Task: estimate the DFT-PBEsol result for HfSi₄CGe₄ [#160].
Answer: calculated Eg 0.00 eV

Task: estimate the DFT-r2SCAN result for ordered Ge₀.₈Sn₀.₂Se₀.₂Te₀.₈ [#160].
Answer: calculated Eg 0.49 eV

Task: estimate the DFT-PBEsol result for ordered Zr₀.₅Ti₀.₅Cu [#99] ((001) biaxial strain, ε∥ = +1%, ε⊥ = 0) (remark: doubtful).
Answer: density of states within about 0.4 eV of the Fermi energy 1.116 states/eV per atom and largest atomic spin magnetic moment 0.741 μB

Q: What does DFT-r2SCAN give for dolomite-type SrB₂SnO₆?
A: The atomic volume is 12.0 Å³/atom.
When SrB2SnO6 (R-3) is measured, the volume is 11.82 Å³/atom (diffraction).